{"formula": "Ag₂As₄Mg₂Sr₃", "sg": "P-3m1", "xc": "BEEF-vdW", "V/N [Å³/atom]": 26}
{"formula": "Ba5Ga5Sn", "sg": "P-6m2", "case": "+3.6% biaxial strain in the (0001) plane", "xc": "hybrid DFT (HSE06)", "calculated band gap Eg [eV]": 0.0}
{"formula": "C₁₀H₃₄N₄Na₂O₂₂P₄", "sg": "P-1", "xc": "DFT-PBEsol", "remark": "doubtful", "hole effective mass (harmonic mean over directions) [mₑ]": 7.796}
{"formula": "PbS₃Se₂Zn₄", "sg": "I-4m2", "xc": "DFT-PBEsol", "remark": "doubtful", "hole effective mass (harmonic mean over directions) [mₑ]": 0.902}
{"formula": "In3GaS4", "sg": "Cm", "xc": "TASK", "calculated band gap Eg [eV]": 2.0}
{"formula": "AlSb", "sg": "R-3m", "xc": "LDA+SOC", "V/N [Å³/atom]": 22, "experimental value": "AlSb (F-43m): volume 28.86 Å³/atom (diffraction)"}
{"formula": "La4AsTe7", "sg": "P-4m2", "xc": "DFT-PBEsol", "compression modulus [GPa]": 62}
{"formula": "CaLa₂Zn₆", "sg": "P6/mmm", "case": "+0.75% [0001] uniaxial strain", "xc": "mBEEF", "calculated band gap Eg [eV]": 0.0}
{"formula": "Sc2CoAl4Ge2", "sg": "I4/mmm", "case": "-3.6% biaxial strain in the (100) plane", "xc": "PBEsol+DMFT", "maximum dynamically screened moment of a d shell in the paramagnetic state [μB]": 0.053, "maximum instantaneous local moment of a d shell [μB]": 1.266, "quasiparticle mass enhancement": 1.032}
{"formula": "WTa5Ag2", "sg": "P-4m2", "xc": "HISS", "V/N [Å³/atom]": 17}
{"formula": "Cu₂O₂Pb₂S₂Zn", "sg": "I4/mmm", "xc": "hybrid DFT (HSE06)", "volumetric mass density [g/cm3]": 8.164, "mean nearest-neighbour (NN) spacing [Å]": 2.332, "lattice parameter a [Å]": 4.034, "lattice constant c [Å]": 17.58, "mean Pb-site bond distance (CN = 4) [Å]": 2.610}
{"formula": "AlCo₃Mo₂", "sg": "P4/mmm", "xc": "MGGAC", "calculated band gap Eg [eV]": 0.0}
{"formula": "Ag₃Ba₂Se₂Te₂", "sg": "I4/mmm", "xc": "vdW-DF3-opt2", "remark": "doubtful: it includes the strain energy of another functional's geometry", "ΔHf [eV atom⁻¹]": -0.7}
{"formula": "Co₂IrNi₈", "sg": "C2/m", "xc": "DFT-PBEsol", "V/N [Å³/atom]": 11}
{"formula": "GaRhSc", "sg": "Pnma", "xc": "r2SCAN+SOC", "ΔHf [eV atom⁻¹]": -0.9}
{"formula": "BiS", "sg": "P-3m1", "case": "+3.6% shear strain between [1-100] and [0001]", "xc": "DFT (r2SCAN)", "remark": "doubtful", "near-Fermi-level density of states (DOS, window half-width ≈ 0.4 eV) [states/eV per atom]": 0.136}
{"formula": "Co₃MoNb₂", "sg": "R-3m", "xc": "hybrid DFT (HSE06)", "remark": "without LO-TO splitting", "highest optical phonon frequency at Γ [cm⁻¹]": 345}
{"formula": "HgCl2", "sg": "Pnma", "xc": "rev-vdW-DF2", "V/N [Å³/atom]": 28, "experimental value": "volume 27.37 Å³/atom (diffraction)"}
{"formula": "O₅Pb₂Sc₂", "sg": "P4/mmm", "xc": "MN12-SX", "calculated direct gap Eg,dir [eV]": 1.835}
{"formula": "Cu₂GeMgSe₄", "sg": "I-4", "xc": "DFT (LDA)", "ΔHf [eV atom⁻¹]": -0.5}
{"formula": "C₁₈H₄F₄N₄Se₄", "sg": "P-1", "xc": "rVV10", "remark": "doubtful", "hole effective mass (harmonic mean over directions) [mₑ]": 2.431}
{"formula": "Ge₄NiPd₂Pt", "sg": "Pm", "xc": "WC", "V/N [Å³/atom]": 16}
{"formula": "M-carbon (C)", "xc": "GW (G₀W₀@PBE)", "calculated band gap Eg [eV]": 4.9, "experimental value": "C (phase not stated): band gap 5.47 eV (300 K)"}
{"formula": "lead diselenide", "sg": "Pbcn", "xc": "PBE0", "calculated band gap Eg [eV]": 1.3}
{"formula": "Hg₂MgTe₄Zn", "sg": "Pmm2", "case": "-2% [001] uniaxial strain", "xc": "hybrid DFT (HSE06)", "calculated band gap Eg [eV]": 1.2}
{"formula": "Pd₆ScSi₂", "sg": "P-62m", "xc": "DFT (r2SCAN)", "compression modulus [GPa]": 160}
{"formula": "CoPt", "sg": "P-3m1", "case": "in the CoNi lattice", "xc": "DFT (LDA)", "near-Fermi-level density of states (DOS, window half-width ≈ 0.2 eV) [states/eV per atom]": 0.741, "mean magnitude of the group velocity on the Fermi surface [10⁵ m/s]": 4.870, "spin polarization ratio near the Fermi energy [%]": -10.36, "maximum spin magnetic moment on a single atom [μB]": 1.602, "experimental value": "unstrained CoPt (CuAuI type, P4/mmm): ordered moment 1.6 μB (for Co, ordered)"}
{"formula": "GeMgS₂", "sg": "P4/mmm", "xc": "PET-OMat-S (machine-learned potential)", "V/N [Å³/atom]": 19}
{"formula": "ScBiO2", "sg": "R-3m", "xc": "hybrid DFT (HSE06)", "remark": "doubtful: it includes the strain energy of another functional's geometry", "ΔHf [eV atom⁻¹]": -2.5}
{"formula": "cubic NaTaO3", "sg": "Pm-3m", "xc": "GW (G₀W₀@PBE)", "calculated direct gap Eg,dir [eV]": 4.468, "experimental value": "NaTaO3 (perovskite, Pnma): band gap 4.0 eV (powder, solid-state synthesis at 850 °C)"}
{"formula": "AlCuHg₂Se₄", "sg": "Cm", "xc": "PET-OMAD-S (machine-learned potential)", "compression modulus [GPa]": 52}
{"formula": "Ga₂O₇Si₂", "sg": "C2/m", "xc": "SevenNet-l3i5 (machine-learned potential)", "ΔHf [eV atom⁻¹]": -2.3}